Computed values

Cd2Zn3SSe4 (space group R3m, no. 160) (-1.5% biaxial strain in the (11-20) plane) was studied in DFT-r2SCAN, where its cell volume per atom equals 24 A^3/atom.

Within DFT-PBEsol, YSc2Al3N6 (space group P3m1, no. 156) is found to have a cell volume per atom of 10 A^3/atom.

TaNiSi (space group F-43m) was studied in DFT-HSE06, where its cell volume per atom equals 15 A^3/atom.

Within DFT-r2SCAN, NiPtBr6 (space group R-3) (remark: not the ground state) is found to have a cell volume per atom of 25 A^3/atom.

Within r2SCAN+SOC, W4CuAl3 (space group P3m1, no. 156) is found to have a cell volume per atom of 15 A^3/atom.

Within PET-OMat-S (machine-learned potential), KNaTiF6 (space group P312, no. 149) (+1% biaxial strain in the (10-10) plane) is found to have a cell volume per atom of 18 A^3/atom.

Within MACE-MPA-0 (machine-learned potential), NaAg4Br5 (space group I4/mmm, no. 139) (-0.8% biaxial strain in the (001) plane) is found to have a cell volume per atom of 25 A^3/atom.

Within DFT-PBEsol, CaYPt2 (space group P4/mmm, no. 123) is found to have a cell volume per atom of 21 A^3/atom.

Within optB86b-vdW, 2H-barium nickel trioxide (-1.5% biaxial strain in the (10-10) plane) is found to have a cell volume per atom of 13 A^3/atom. In experiments on unstrained BaNiO3 (P63/mmc), the volume is 13.20 Å³/atom (diffraction).

Sc2GaAlN4 (space group C2/m, no. 12) (at 8 GPa) was studied in DFT-PBEsol, where its cell volume per atom equals 10 A^3/atom.

Cs5CuO2Te (space group P4/mmm, no. 123) was studied in DFT-r2SCAN, where its cell volume per atom equals 38 A^3/atom.

Within PET-OMat-S (machine-learned potential), W2Mo2Si7Ge (space group I4mm, no. 107) is found to have a cell volume per atom of 14 A^3/atom.